Task: estimate the vdW-DF3-opt2 result for rhombohedral bismuth (space group R-3m).
Answer: C33 37.7 GPa, C44 14.8 GPa and C66 26.0 GPa
As measured, it has a C33 of 38.1 GPa (single crystal, 301 K, adiabatic), a C44 of 11.3 GPa (single crystal, 300 K) and a C66 of 19.41 GPa (290 K, ultrasonic pulse echo).

Q: What does r2SCAN meta-GGA give for fcc Ir (space group Fm-3m)?
A: The incompressibility is 381 GPa.
When it is measured, the bulk modulus is 355 GPa.

Q: What does PBE0 give for γ-Ge3N4 (space group Fd-3m)?
A: The a is 8.189 angstrom.
As measured, it has a = 8.213 Å (γ, spinel).

Task: estimate the vdW-DF-cx result for Gd(NO3)(OH)2 (space group P2_1).
Answer: E_f -1.58 eV per atom

Q: What does HSE06 hybrid DFT give for NaV2O4 (space group C2/c)?
A: The calculated energy gap is 1.43 eV.

Q: What does PBE0 give for Ba2V4Te3O18 (space group C2/c)?
A: The a is 19.961 angstrom, the cell length b is 5.777 angstrom, the lattice parameter c is 14.859 angstrom and the angle β between lattice vectors a and c is 99.21 °.

Task: estimate the B3LYP result for spinel zinc cobaltite (remark: without LO-TO splitting).
Answer: highest phonon wavenumber at q = 0 (without LO–TO splitting) 726 cm-1
Experiment gives ZnCo2O4 (Fd-3m) a highest zone-centre phonon of 717.8 cm⁻¹ (film, resonance Raman).

Task: estimate the r2SCAN-L result for cubic titanium tetrabromide.
Answer: a 11.366 angstrom
Measurements on TiBr4 (Pa-3) find a = 11.3 Å (cubic, X-ray diffraction).

Q: What does RPBE give for BaHo2CuO5 (space group Pnma)?
A: The ion-clamped dielectric constant is 6.17.

Task: estimate the optB88-vdW result for γ-titanium aluminide (space group P4/mmm).
Answer: polycrystalline shear modulus G 68.0 GPa, isotropic modulus of elasticity E 170 GPa, effective isotropic Poisson ratio 0.253, C11 199 GPa, C12 62.0 GPa and C13 84.8 GPa
As measured, TiAl (γ, P4/mmm) has a shear modulus of 75.7 GPa (298 K), a Young's modulus of 175 GPa and a Poisson's ratio of 0.238.

Q: What does B3LYP give for Ba2BiInSe5 (space group Cmc2_1)?
A: The E_f is -1.39 eV per atom.

Task: estimate the revPBE result for BaSm2CuO5 (space group Pnma) (remark: 4f moments left out).
Answer: Cu spin moment 0.54 μ_B

Task: estimate the BEEF-vdW result for zinc-blende boron phosphide.
Answer: incompressibility 161 GPa
Experiment gives BP (F-43m) a bulk modulus of 173 GPa (zinc blende, elastic measurements).

Task: estimate the rVV10 result for YB6 (space group Pm-3m).
Answer: polycrystalline shear modulus G 78.1 GPa, isotropic modulus of elasticity E 204 GPa, effective isotropic Poisson ratio 0.303, C11 453 GPa, C12 32.1 GPa and C13 32.1 GPa
Experimentally, it has a Young's modulus of 383 GPa.

Q: What does rev-vdW-DF2 give for GdPdBi (space group F-43m)?
A: The polycrystalline shear modulus G is 36.5 GPa, the isotropic modulus of elasticity E is 95.1 GPa, the effective isotropic Poisson ratio is 0.303, the C11 is 129 GPa, the C12 is 55.7 GPa and the C13 is 55.7 GPa.
In experiments on it, the Young's modulus is 102 GPa (half-Heusler, polycrystal, PEM).

Q: What does RPBE give for α-dimanganese trioxide (space group Pbca)?
A: The average volume per atom is 11.0 Å³/atom.
As measured, it has a volume of 10.44 Å³/atom (diffraction).

Q: What does DFT-LDA give for B1 barium sulphide?
A: The C33 is 116 GPa, the C44 is 18.3 GPa and the C66 is 18.3 GPa.

Q: What does BEEF-vdW, with its ensemble's spread give for Heusler Co2FeGe (space group Fm-3m)?
A: The E_f is -0.15 eV per atom.
When Co2FeGe (Fm-3m) is measured, the formation enthalpy is -46.39 kJ/mol, or -0.1202 eV/atom (powder, 298 K, high-temperature direct synthesis calorimetry).

Q: What does G0W0@r2SCAN give for alpha-K2Hg3Sn2S8 (r2SCAN+rVV10 optimized structure)?
A: The calculated smallest direct band-gap energy E_g,dir is 3.22 eV.

Q: What does optB86b-vdW give for TbInO3 (space group P63cm)?
A: The E_f is -2.74 eV per atom.

Task: estimate the DFT (PBEsol) result for cerium monosilicide (space group Pnma).
Answer: Ce spin moment 0.44 μ_B

Task: estimate the r2SCAN, Reuss's bound at 300 K result for hexagonal tantalum diboride.
Answer: incompressibility 302 GPa
In the lab, it shows a bulk modulus of 336.3 GPa (AlB2-type hexagonal, powder, equation of state from high-pressure X-ray diffraction).

Q: What does r2SCAN with independent particles and HSE06's gap, at long wavelengths give for scheelite-type barium molybdate (at the r²SCAN equilibrium geometry)?
A: The optical index n is 1.94 and the n_max − n_min is 0.0297.

Task: estimate the PBE+U result for orthorhombic CuFe2S3.
Answer: C33 89.3 GPa, C44 14.9 GPa and C66 11.0 GPa

Q: What does optB86b-vdW give for 1:2 ordered perovskite barium magnesium tantalate?
A: The calculated energy gap is 3.37 eV.

Task: estimate the r2SCAN meta-GGA result for gadolinium lithium fluoride (space group I4_1/a).
Answer: cohesive energy per atom 5.50 eV per atom

Task: estimate the RPBE result for chromium(III) sulphate (space group R-3).
Answer: calculated energy gap 1.75 eV

Q: What does DFT (PBEsol) give for Bi7O5F11 (space group C2)?
A: The average volume per atom is 14.8 Å³/atom.
When it is measured, the volume is 14.85 Å³/atom (293 K, diffraction).

Q: What does HSE06+D3 give for covellite cupric sulfide?
A: The calculated energy gap is 0.00 eV.

Task: estimate the RPBE result for diindium tritelluride (space group Imm2).
Answer: average volume per atom 42.0 Å³/atom
Experiment gives In2Te3 (F-43m) a volume of 35.18 Å³/atom (diffraction).

Q: What does r2SCAN+D4 give for bcc chromium metal?
A: The longitudinal velocity of sound is 6.43 km s⁻¹, the transverse sound velocity is 4.31 km s⁻¹ and the T_Debye is 598 K.
As measured, it has a longitudinal speed of sound of 6.85 km/s (A2 (bcc), 323 K), a transverse speed of sound of 4.03 km/s (polycrystal, 293 K) and a Debye temperature of 630 K (compiled low-temperature limit).

Task: estimate the r2SCAN0 result for wolframite-type magnesium tungsten oxide (space group P2/c) (remark: the highest polar mode's).
Answer: zone-center TO phonon frequency 918 cm-1